{"compound": "scheelite-type SrMoO4", "space_group": "I41/a", "method": "PBEsol+U", "ε∞ (isotropic average)": 3.677, "direction-averaged n(0)": 1.918, "birefringence Δn (ne − no)": 0.006, "measured": "refractive index = 1.91 (at 589 nm)"}
{"compound": "Ag8Al", "space_group": "I4/mmm", "system": "(110) in-plane biaxial strain of +3%, no out-of-plane cell relaxation", "method": "r²SCAN", "density of states within about 0.2 eV of the Fermi energy [states/eV per atom]": 0.274, "E(ε) − E(0) [meV per atom]": 19.40, "average in-plane normal stress (+ tensile, − compressive) [GPa]": 5.610}
{"compound": "C15 TiCr2", "system": "-3% equibiaxial strain in (001)", "method": "HSEsol", "computed band gap [eV]": 0.00}
{"compound": "Rb2LiAlF6", "space_group": "P-3m1", "method": "PET-MAD-S 1.6 (machine-learned potential)", "shear modulus (VRH average) [GPa]": 13.71, "E_VRH [GPa]": 35.89, "elastic modulus C11 [GPa]": 58.74, "elastic modulus C12 [GPa]": 22.59, "elastic modulus C13 [GPa]": 6.13, "elastic modulus C33 [GPa]": 96.50}
{"compound": "TaPd5", "space_group": "P2/m", "method": "vdW-DF-cx", "computed band gap [eV]": 0.00}
{"compound": "VPd", "space_group": "Pmma", "system": "+1.5% uniaxial strain along [100]", "method": "rev-vdW-DF2", "computed band gap [eV]": 0.00}
{"compound": "wurtzite ZnSe", "space_group": "P63mc", "system": "external pressure of 3 GPa", "method": "PET-OMAD-S (machine-learned potential)", "V/N [A^3/atom]": 21.4, "measured": "ZnSe (P63mc) at ambient pressure: volume = 22.39 Å³/atom (diffraction)"}
{"compound": "ScLuO3", "space_group": "P-6m2", "method": "PBEsol", "V/N [A^3/atom]": 15.7}
{"compound": "K2CdSiS4", "space_group": "I-42m", "method": "PBEsol", "static k value": 8.7}
{"compound": "MgZrCo4", "space_group": "F-43m", "method": "r²SCAN", "ΔEf [eV/atom]": -0.17}
{"compound": "TiC", "space_group": "I4/mmm", "method": "SCAN", "density of states within about 0.4 eV of the Fermi energy [states/eV per atom]": 0.138}
{"compound": "ordered Hg0.25Zn0.75Se0.5Te0.5", "space_group": "R3m", "system": "+2% strain along [1-100], no Poisson relaxation", "method": "HSE06", "computed smallest direct gap [eV]": 0.429, "E(ε) − E(0) [meV per atom]": 2.770, "axial stress under uniaxial loading (tensile positive) [GPa]": 1.581}
{"compound": "MnCrAlB2", "space_group": "C2/m", "method": "optB88-vdW+SOC", "remark": "doubtful: it includes the strain energy of another functional's geometry", "Mn2AlB2–Cr2AlB2 mixing energy (Cmmm endmembers as reference) [meV per atom]": -12.77}
{"compound": "Nb3Co4Zn", "space_group": "R-3m", "method": "HSE06", "density of states within about 0.2 eV of the Fermi energy [states/eV per atom]": 0.441, "spin polarisation near the Fermi level [%]": 33.68, "largest single-site spin moment (m_max) [Bohr magnetons]": 1.786}
{"compound": "ordered InAs0.75P0.25", "space_group": "Cm", "method": "PET-OMat-S (machine-learned potential)", "highest Gamma-point phonon wavenumber of the calculated cell [cm-1]": 282.0, "InP–InAs mixing energy (P63mc endmembers as reference) [meV per atom]": 5.589}
{"compound": "ordered Ba1.5Sr0.5ZnPSb", "space_group": "Pm", "method": "r²SCAN", "ρ [g cm⁻³]": 4.673, "average nearest-neighbor distance [Å]": 2.681, "lattice constant a [Å]": 7.784, "lattice parameter b [Å]": 4.553, "length of lattice vector c [Å]": 9.805, "∠(a, c) of the conventional cell [degrees]": 106.9}